Computed values

PbPt<sub>4</sub> (I4/m, #87) / HSE12s / min. optical phonon freq. at Γ (imag. as negative): 81.69 cm^-1
BeCdSSe (Pmm2) / vdW-DF3-opt1 / electron effective mass m*: 0.19 m_e
A15 Nb<sub>3</sub>Sn (Pm-3n, #223) / LDA / electronic density of states near the Fermi level (within about 0.2 eV): 1.510 states/eV per atom
AgMgSr<sub>2</sub> (Amm2, #38) / r2SCAN+D3(BJ) / volume per atom: 34.7 Å³ per atom
RhW<sub>3</sub> (Pm-3m, #221) / PBEsol / C<sub>44</sub>: 148.2 GPa / Drude plasma energy ħω_p averaged over directions: 8.079 eV / direction-averaged resistivity scaling figure of merit (ρ<sub>0λ</sub>): 4.820 10⁻¹⁶ Ω m² / Poisson's ratio (Voigt–Reuss–Hill average): 0.362 / longitudinal sound velocity v<sub>l</sub> (polycrystalline): 4.937 km s⁻¹ / polycrystalline shear wave velocity: 2.293 km s⁻¹
Ga<sub>2</sub>Ni<sub>4</sub>ScY (P-6m2, #187) / SOGGA / electronic density of states near the Fermi level (within about 0.2 eV): 0.630 states/eV per atom
TiPd5Sb (P4/mmm) / r2SCAN / electronic density of states near the Fermi level (within about 0.2 eV): 0.469 states/eV per atom
BiLaSeY (Cm, #8) / PET-MAD-S 1.6 (machine-learned potential) / volume per atom: 30.0 Å³ per atom
MgS<sub>6</sub>V<sub>2</sub> (C2/m, #12), (001) biaxial strain, ε = +1.5% / PET-OMAD-S (machine-learned potential) / ΔE vs. the undeformed cell: 2.283 meV per atom / mean in-plane stress (negative in compression): 1.040 GPa
BeCd<sub>3</sub>N<sub>2</sub>O (P4/mmm, #123) / SCAN / electronic density of states near the Fermi level (within about 0.2 eV): 0.081 states/eV per atom
BCuS<sub>2</sub> (I-42d, #122), (110) biaxial strain, ε = +2% / HSE06 / theoretical energy band gap: 2.90 eV [experimental value: unstrained BCuS2 (I-42d): band gap = 3.61 eV (powder, UV-Vis diffuse reflectance)]
LaPtNAs (P4/nmm) / PET-OMat-S (machine-learned potential) (remark: without LO-TO splitting) / maximum zone-center phonon frequency (no LO-TO splitting): 654 cm^-1
GeHfTa (P4/nmm, #129) / PET-OMAD-S (machine-learned potential) / volume per atom: 17.9 Å³ per atom
alpha-BrNTi / HSE06+D3(BJ) / volume per atom: 17.4 Å³ per atom [experimental value: volume = 18.26 Å³/atom (diffraction)]
Pb2ZnSe2Te (P-3m1) / PET-MAD-S 1.6 (machine-learned potential) / C<sub>11</sub>: 54.84 GPa / C<sub>12</sub>: 59.70 GPa / C<sub>13</sub>: 40.78 GPa / C<sub>33</sub>: 90.01 GPa / C<sub>44</sub>: 22.97 GPa
Cu3Au-type Ir<sub>3</sub>V / optB88-vdW / electronic density of states near the Fermi level (within about 0.2 eV): 0.566 states/eV per atom / ⟨v<sub>F</sub>⟩: 4.731 10⁵ m/s
InGaN2 (P3m1), -3% uniaxial strain along [0001] / GFN1-xTB (tight binding) / ΔE vs. the undeformed cell: 5.825 meV per atom / σ<sub>uniaxial</sub> (tensile > 0): -4.057 GPa
Ni<sub>2</sub>P<sub>2</sub>Zr (P-3m1, #164) / PET-OMat-S (machine-learned potential) / B<sub>0</sub>: 155 GPa
Pt<sub>3</sub>Ru (Cmmm, #65) / vdW-DF2 / E<sub>f</sub>: 0.08 eV per atom
alpha-CoNaO<sub>2</sub> / PBEsol+U / orientationally averaged effective hole mass (harmonic average): 3.168 m_e
CsRbYInO4 (P2/m) / r2SCAN+D3(BJ) / E<sub>f</sub>: -2.34 eV per atom
LaYAl2In2 (P-3m1), on the lattice of LaYZn2In2 / HSE06 / theoretical energy band gap: 0.00 eV
BiIn<sub>4</sub> (P-3m1, #164), -0.8% axial strain in the [1-100] direction / PBEsol / electronic density of states near the Fermi level (within about 0.2 eV): 0.432 states/eV per atom / ΔE vs. the undeformed cell: 0.167 meV per atom / σ<sub>uniaxial</sub> (tensile > 0): -0.191 GPa
tetragonal C<sub>2</sub>Y (I4/mmm, #139), ε<sub>biax</sub> = +2% in the (001) plane, all other strains zero / r2SCAN / min. optical phonon freq. at Γ (imag. as negative): 295.2 cm^-1